Calculated properties

optB88-vdW gives cubic Laves phase TiCo$_{2}$ (+1.5% axial strain in the [001] direction) (remark: doubtful: it includes the strain energy of another functional's geometry) an elastic strain energy of -0.162 meV/atom.
DFT-PBEsol gives anti-Ruddlesden-Popper Sr4Sb2O in I4/mmm (remark: without LO-TO splitting) a highest-frequency Γ mode without LO–TO splitting of 301 cm^-1.
DFT (LDA) predicts that Li$_{8}$PbO$_{6}$ (octalithium plumbate) in R$\bar{3}$ has a cell volume per atom of 9 Å3/atom. In the lab, Li8PbO6 (R-3) shows a volume of 9.24 Å³/atom (diffraction).
DFT-r2SCAN gives ScVAs$_{2}$ in R$\bar{3}$m a D(E) averaged from about 0.2 eV below to about 0.2 eV above E$_{F}$ of 0.821 states/eV per atom, an avg. Fermi velocity v$_{F}$ of 2.141 10⁵ m/s, a DOS spin polarization near E$_{F}$ of 84.83 % and a maximum spin magnetic moment on a single atom of 1.946 μB.
DFT-r2SCAN gives ErNbInC in P63mc a D(E) averaged from about 0.2 eV below to about 0.2 eV above E$_{F}$ of 0.363 states/eV per atom, a DOS spin polarization near E$_{F}$ of -6.75 % and a maximum spin magnetic moment on a single atom of 2.962 μB.
DFT-PBEsol gives ordered Cd$_{0.25}$Hg$_{0.75}$Te in P$\bar{4}$m2 a cell parameter a of 4.618 angstrom, a lattice constant c of 12.92 angstrom, a D$_{calc}$ of 7.378 g/cm³, an average distance from each atom to its closest neighbor of 2.816 angstrom, a shortest bond length from Cd to its first coordination sphere of 2.812 angstrom and a distance from cadmium to the furthest atom in its first coordination sphere of 2.812 angstrom.
DFT-r2SCAN predicts that a two-dimensional crystal of Sc$_{2}$Te$_{3}$ (scandium(III) telluride) (uniaxially strained by +2% along a shortest lattice vector) has a hole effective mass m$_{h}$* harmonically averaged over directions of 0.201 m_0, an elastic strain energy of 2.071 meV/atom and a uniaxial stress as force per unit width (positive for tension) of 1.336 N/m.
optB88-vdW predicts that HfSe$_{2}$ (hafnium diselenide) in P6$_{3}$/mmc has a cell volume per atom of 25 Å3/atom.
SevenNet-0 (machine-learned potential) predicts that stannite Cu2HgGeS4 in I-42m has a heat of formation of -0.3 eV per atom.
DFT-PBEsol predicts that rocksalt lanthanum antimonide (biaxial ε$_{∥}$ = +1%, (001) plane) has an avg. Fermi velocity v$_{F}$ of 5.943 10⁵ m/s, an elastic strain energy of 3.186 meV/atom and a mean in-plane stress (negative in compression) of 1.450 GPa.
DFT-PBE gives SnSi3C4 in P-43m (-0.8% uniaxial strain along [111]) a hole effective mass m$_{h}$* harmonically averaged over directions of 0.618 m_0, an elastic strain energy of 1.008 meV/atom and a longitudinal stress in uniaxial tension (+) or compression (−) of -3.418 GPa.
PET-OMAD-S (machine-learned potential) gives ordered Hg$_{0.4}$Zn$_{0.6}$S$_{0.8}$Se$_{0.2}$ in Imm2 (applied [100]–[010] shear of +4.5%) an elastic strain energy of 2.081 meV/atom and a shear stress of 0.657 GPa.
DFT-PBEsol predicts that CuInAsCl in I2$_{1}$2$_{1}$2$_{1}$ (biaxial ε$_{∥}$ = +2%, (100) plane) has a cell parameter a of 5.692 angstrom, a lattice constant b of 6.219 angstrom, a lattice constant c of 11.04 angstrom, a D$_{calc}$ of 4.907 g/cm³, an average distance from each atom to its closest neighbor of 2.417 angstrom and a shortest bond length from Cu to its first coordination sphere of 2.333 angstrom.
DFT-PBEsol predicts that K2SbNbO6 in Pmm2 (-2% biaxial strain in the (100) plane) (remark: doubtful) has a hole effective mass m$_{h}$* harmonically averaged over directions of 1.183 m_0.
r2SCAN+rVV10 gives a two-dimensional crystal of CeTe$_{3}$ (cerium tritelluride) (in-plane ε$_{xx}$ = ε$_{yy}$ = -2%) a maximum spin magnetic moment on a single atom of 0.847 μB.
DFT-PBEsol gives fluorite-type AuGa$_{2}$ an average distance from each atom to its closest neighbor of 2.634 angstrom, a cell parameter a of 6.083 angstrom and an average of the 4 shortest interatomic distances from the Ga site of 2.634 angstrom. Experimentally, it has a = 6.07 Å (fluorite type (C1)).
RPBE gives NaTl-type LiGa (remark: doubtful) a D(E) averaged from about 0.2 eV below to about 0.2 eV above E$_{F}$ of 0.143 states/eV per atom.
DFT (LDA) predicts that Pt4Ni4GeSi7 in Pm has a D(E) averaged from about 0.4 eV below to about 0.4 eV above E$_{F}$ of 0.322 states/eV per atom.
DFT-r2SCAN predicts that WCu$_{5}$ in P6$_{3}$22 (under 6 GPa pressure) has a D(E) averaged from about 0.4 eV below to about 0.4 eV above E$_{F}$ of 0.588 states/eV per atom.
r2SCAN+rVV10 gives Cd$_{2}$HgTe$_{3}$ in C222$_{1}$ (remark: doubtful: it includes the strain energy of another functional's geometry) a relative energy vs. I$\bar{4}$m2 ordering of 0.518 meV/atom.
revPBE gives a sheet of PbO a conduction band minimum below the vacuum level of 1.5 eV.
DFT-PBE gives β-silicon nitride a cell volume per atom of 11 Å3/atom. When it is measured, the volume is 10.42 Å³/atom (diffraction).
DFT-r2SCAN gives In$_{6}$Sb$_{5}$N in P31m (biaxial ε$_{∥}$ = -3.6%, (0001) plane) an out-of-plane strain normal to (0001) of 1.992 %.
DFT-PBEsol predicts that ordered Hf$_{0.2}$Zr$_{0.4}$Ti$_{0.4}$N in Immm has a heat of formation of -1.9 eV per atom.
DFT-PBE gives Zn$_{2}$AgAl in F$\bar{4}$3m a lowest zone-centre optic mode frequency (negative when imaginary) of 89.75 cm^-1.
PBE+U gives K2VSi2O7 in C2/c a cell volume per atom of 13 Å3/atom.
DFT (LDA) gives YSc4InN6 in C2/m a hole effective mass m$_{h}$* harmonically averaged over directions of 0.468 m_0.
DFT-PBEsol predicts that ordered Mg$_{0.5}$Cd$_{0.25}$Zn$_{0.25}$S in R$\bar{3}$m has a calculated band gap E$_{g}$ of 1.2 eV.
r2SCAN+D3(BJ) predicts that AlB$_{2}$Sb$_{3}$ in P$\bar{3}$m1 has a D(E) averaged from about 0.4 eV below to about 0.4 eV above E$_{F}$ of 0.343 states/eV per atom.
DFT-PBEsol gives Fe3Co2Ni in P-3m1 a cell volume per atom of 11 Å3/atom.
DFT (LDA) predicts that a sheet of InSe (+1% biaxial strain in its plane) has a conduction band minimum below the vacuum level of 4.0 eV.
DFT (LDA) gives CoNi in P6$_{3}$/mmc a net spin moment of 1.1 μB/atom. In the lab, Co0.5Ni0.5 (alloy, Fm-3m) shows a saturation moment per atom of 1.14 μB.